## TlMnO3 [Pnma]
r2SCAN meta-GGA results
highest magnetic moment on any atom: 3.34 μ_B
Js: 0.81 T
magnitude of the spin polarisation of the Fermi-level density of states: 71 %
ferromagnetic stabilization energy relative to the lowest competing magnetic order: 21 meV per magnetic atom

## Ti4Mn4N [P4/mmm]
r2SCAN meta-GGA results
remark: the magnetic order is undecided
highest magnetic moment on any atom: 3.28 μ_B
Js: 0.00 T
magnitude of the spin polarisation of the Fermi-level density of states: 0.00 %

## FeZrO4 [P4/mmm]
r2SCAN+U results
highest magnetic moment on any atom: 3.99 μ_B
Js: 0.00 T
magnitude of the spin polarisation of the Fermi-level density of states: 0.00 %
ferromagnetic stabilization energy relative to the lowest competing magnetic order: -7 meV per magnetic atom

## ZrV2O6 [Pbca]
r2SCAN+U+rVV10 results
highest magnetic moment on any atom: 0.74 μ_B
Js: 0.00 T
ferromagnetic stabilization energy relative to the lowest competing magnetic order: -1 meV per magnetic atom

## Ni3SiO5 [R-3]
r2SCAN+U results
highest magnetic moment on any atom: 1.67 μ_B
Js: 0.00 T
ferromagnetic stabilization energy relative to the lowest competing magnetic order: -54 meV per magnetic atom

## FeAlSb [P3m1]
r2SCAN+rVV10 results
remark: the magnetic order is undecided
highest magnetic moment on any atom: 2.72 μ_B
Js: 0.44 T
magnitude of the spin polarisation of the Fermi-level density of states: 39 %
ferromagnetic stabilization energy relative to the lowest competing magnetic order: 0.0 meV per magnetic atom

## orthorhombic Fe1 O6 Si2 Sr1 [Pbca, orthorhombic]
r2SCAN+U results
highest magnetic moment on any atom: 3.46 μ_B
Js: 0.00 T
ferromagnetic stabilization energy relative to the lowest competing magnetic order: -1 meV per magnetic atom

## trigonal Ca1 Hf2 Mn1 Se6 [P312, trigonal]
r2SCAN meta-GGA results
highest magnetic moment on any atom: 4.41 μ_B
Js: 0.00 T
ferromagnetic stabilization energy relative to the lowest competing magnetic order: -2.2 meV per magnetic atom

## hexagonal Al2 Hf3 N5 [P6₃/mmc, hexagonal]
r2SCAN meta-GGA results
highest magnetic moment on any atom: 0.08 μ_B
Js: 0.05 T
magnitude of the spin polarisation of the Fermi-level density of states: 2 %

## monoclinic Co3 Cu3 O8 [C2/m, monoclinic]
r2SCAN+U results
highest magnetic moment on any atom: 0.94 μ_B
Js: 0.00 T

## orthorhombic Cu1 Li1 O4 V1 [Imma, orthorhombic]
r2SCAN meta-GGA results
highest magnetic moment on any atom: 0.67 μ_B
Js: 0.00 T
ferromagnetic stabilization energy relative to the lowest competing magnetic order: -4 meV per magnetic atom
experiment: ordered moment 0.31 μB (orthorhombically distorted inverse spinel, single crystal, for Cu, elastic neutron diffraction), saturation moment per atom 0.1643 μB (single crystal, in a saturating field, along c, 1.3 K, pulsed-field magnetisation)

## hexagonal B2 Co3 Ti1 [P6/mmm, hexagonal]
r2SCAN meta-GGA results
remark: the magnetic order is undecided
highest magnetic moment on any atom: 0.52 μ_B
Js: 0.00 T
magnitude of the spin polarisation of the Fermi-level density of states: 0.00 %
ferromagnetic stabilization energy relative to the lowest competing magnetic order: -2.3 meV per magnetic atom

## ε-Fe₂O₃
r2SCAN+U+rVV10 results
highest magnetic moment on any atom: 3.89 μ_B
Js: 0.00 T
ferromagnetic stabilization energy relative to the lowest competing magnetic order: -240 meV per magnetic atom
experiment: Fe2O3 (Pna21): ordered moment 3.7 μB (nanostructure, for Fe, neutron powder diffraction at 200 K), saturation moment per atom 0.09378 μB (nanostructure, 5 K, SQUID magnetometry)

## monoclinic Fe1 O4 Ta1 [P2/c, monoclinic]
r2SCAN+U+rVV10 results
highest magnetic moment on any atom: 4.01 μ_B
Js: 0.00 T
ferromagnetic stabilization energy relative to the lowest competing magnetic order: -17 meV per magnetic atom
experiment: Fe1 O4 Ta1 (P42/mnm): ordered moment 2.96 μB (for Fe, 77 K)

## orthorhombic As2 Cs2 Ni1 [Cmcm, orthorhombic]
r2SCAN meta-GGA results
remark: the magnetic order is undecided
highest magnetic moment on any atom: 0.10 μ_B
Js: 0.00 T
magnitude of the spin polarisation of the Fermi-level density of states: 0.00 %
ferromagnetic stabilization energy relative to the lowest competing magnetic order: -4 meV per magnetic atom

## trigonal As6 Co1 La3 Pd5 Sr3 [P31m, trigonal]
r2SCAN meta-GGA results
remark: the magnetic order is undecided
highest magnetic moment on any atom: 1.77 μ_B
Js: 0.05 T
magnitude of the spin polarisation of the Fermi-level density of states: 15 %
ferromagnetic stabilization energy relative to the lowest competing magnetic order: 0.0 meV per magnetic atom

## hexagonal B3 Mn1 Re6 [P6₃mc, hexagonal]
r2SCAN meta-GGA results
highest magnetic moment on any atom: 2.79 μ_B
Js: 0.00 T
magnitude of the spin polarisation of the Fermi-level density of states: 0.00 %
ferromagnetic stabilization energy relative to the lowest competing magnetic order: -36 meV per magnetic atom

## KBa2Nb2MoO9 [Cmcm]
r2SCAN meta-GGA results
highest magnetic moment on any atom: 1.29 μ_B
Js: 0.00 T
ferromagnetic stabilization energy relative to the lowest competing magnetic order: -163 meV per magnetic atom

## rhombohedral FeF3 [R-3c]
HSE06 hybrid DFT results
highest magnetic moment on any atom: 4.12 μ_B
Js: 0.00 T
ferromagnetic stabilization energy relative to the lowest competing magnetic order: -142 meV per magnetic atom
experiment: ordered moment 4.45 μB (rhombohedral, for Fe, neutron diffraction), saturation magnetisation 0.004 T (300 K, weak net moment of antiferromagnet)

## orthorhombic Fe1 Ga1 Mg1 [Cmcm, orthorhombic]
r2SCAN meta-GGA results
highest magnetic moment on any atom: 2.61 μ_B
Js: 0.00 T
magnitude of the spin polarisation of the Fermi-level density of states: 0.00 %
ferromagnetic stabilization energy relative to the lowest competing magnetic order: -33 meV per magnetic atom

## orthorhombic Ge1 Mn2 Sn1 [Imm2, orthorhombic]
r2SCAN meta-GGA results
highest magnetic moment on any atom: 3.49 μ_B
Js: 0.00 T
magnitude of the spin polarisation of the Fermi-level density of states: 0.00 %
ferromagnetic stabilization energy relative to the lowest competing magnetic order: -43 meV per magnetic atom

## triclinic Ir1 O7 Ta2 [P1, triclinic]
r2SCAN+rVV10 results
highest magnetic moment on any atom: 0.41 μ_B
Js: 0.00 T
ferromagnetic stabilization energy relative to the lowest competing magnetic order: -23 meV per magnetic atom

## hexagonal Fe3 Mn1 Nb2 [P6₃/mmc, hexagonal]
r2SCAN meta-GGA results
highest magnetic moment on any atom: 2.79 μ_B
Js: 0.30 T
magnitude of the spin polarisation of the Fermi-level density of states: 5 %
ferromagnetic stabilization energy relative to the lowest competing magnetic order: -48 meV per magnetic atom

## rhombohedral Cr4 K4 Se1 Te7 [R3m, rhombohedral]
r2SCAN+rVV10 results
highest magnetic moment on any atom: 3.34 μ_B
Js: 0.31 T
ferromagnetic stabilization energy relative to the lowest competing magnetic order: 31 meV per magnetic atom